Q: What does DFT (r2SCAN) give for SnOsTaLi (F$\bar{4}$3m, #216)?
A: The lowest optical phonon at the zone centre (negative if imaginary) is 149.4 cm⁻¹.

Task: estimate the PET-OMAD-S (machine-learned potential) result for AlNb$_4$ (Fmmm, #69) (uniaxial strain ∥ [001]: -1.5%).
Answer: energy relative to the unstrained cell 1.220 meV/atom and uniaxial stress, positive in tension -1.547 GPa

Q: What does r2SCAN+rVV10 give for 2H-WTe$_2$ (P = 1 GPa)?
A: The onset of strong absorption (10 per μm) is 1.491 eV, the reflectance at 589 nm is 42.71 %, the refractive index at 589 nm is 4.475, the extinction coefficient at 589 nm is 1.125, the refractive index at 193 nm is 1.383 and the extinction coefficient at 193 nm is 2.199.

Q: What does WC give for Fe2CoPt3 (P2/m)?
A: The net moment is 1.50 μB per atom.

Task: estimate the hybrid DFT (HSE06) result for ordered Mg$_{0.8}$Zn$_{0.2}$Te (R$\bar{3}$m, #166).
Answer: computed band gap 0.34 eV

Q: What does DFT-PBEsol give for IrLaSiP (P4/nmm, #129)?
A: The energy of formation is -1.18 eV per atom.

Task: estimate the DD-RSH-CAM result for CaSeF$_6$ (C2/m, #12).
Answer: computed band gap 8.64 eV

Task: estimate the rev-vdW-DF2 result for Ac4SiGeI4 (P2/m) (-1.2% biaxial strain in the (001) plane) (remark: doubtful: the gap is so narrow that the bands may be inverted).
Answer: mean electron mass 0.31 electron masses

Task: estimate the HISS+SOC result for ordered ScP$_{0.5}$Sb$_{0.5}$ (P6$_3$/mmc, #194).
Answer: computed band gap 0.00 eV

Task: estimate the PET-OMat-S (machine-learned potential) result for CuPdO$_2$ (R$\bar{3}$m, #166).
Answer: bulk modulus 152 GPa

Q: What does HSE06+D3(BJ) give for Y2OS2 (P4/nmm) (on the lattice of Bi2OS2) (remark: doubtful)?
A: The hole mass (harmonic mean over directions) is 1.026 m_e.

Task: estimate the hybrid DFT (HSE06) result for CuTi$_6$TeSe (P$\bar{6}$, #174).
Answer: density of states within about 0.2 eV of the Fermi level 0.378 states/eV per atom

Q: What does DFT-PBEsol give for InAgZr (P$\bar{6}$2m, #189) (remark: without LO-TO splitting)?
A: The top optical phonon is 183 cm⁻¹.

Task: estimate the HISS result for UCuP2 (P4/nmm).
Answer: computed band gap 0.00 eV

Q: What does hybrid DFT (HSE06) give for monoclinic double perovskite NbYSr$_2$O$_6$ (P = 8 GPa)?
A: The computed band gap is 5.01 eV.
As measured, NbYSr2O6 (P21/c) at ambient pressure has a band gap of 3.9 eV (powder, diffuse reflectance).

Task: estimate the PBEsol+DMFT result for Pt$_5$Pd$_4$Fe$_4$ (I4/m, #87).
Answer: largest lasting moment of a d shell in the paramagnet 2.816 μB and largest instantaneous moment of a d shell 2.974 μB